Computed values

strontium ruthenium hydride Sr$_{2}$RuH$_{6}$ (No. 225); GW (G0W0 from HSE06); calculated E$_{g}$ 4.19 eV
MnP-type PtSi, -2% uniaxial strain parallel to [001]; r²SCAN; N(E) within ~0.2 eV of E$_{F}$ 0.216 states/eV per atom; strain-induced change in total energy 4.111 meV/atom; σ (uniaxial, tension positive) -4.430 GPa
magnesium gallium sulfide MgGa$_{2}$S$_{4}$ (No. 63); rMS-RPBEl; m$_{e}$* 0.26 m_0
ordered In$_{0.5}$Ga$_{0.5}$As (No. 156); PET-MAD-S 1.6 (machine-learned potential); formation enthalpy -0.39 eV atom⁻¹
ordered Mg$_{0.5}$Zn$_{0.5}$S (No. 115); PET-MAD-S 1.6 (machine-learned potential); formation enthalpy -1.34 eV atom⁻¹
Ti4SiO (P2/m); r²SCAN (remark: without LO-TO splitting); highest-frequency Γ mode without LO–TO splitting 624 1/cm
zincblende MgTe, (001) plane strained biaxially by +0.8%; GGA-PBEsol; volume 33.5 Å³ per atom; vs experiment: unstrained MgTe (P63mc): volume = 33.00 Å³/atom (diffraction)
BaAu2HfSe3S (P1); GGA-PBEsol; hole conductivity effective mass (directional harmonic mean) 0.500 m_0; G$_{H}$ 8.12 GPa; Hill-averaged Young's modulus 22.43 GPa; VRH Poisson's ratio 0.381; v$_{L}$ (polycrystal) 2.358 km/s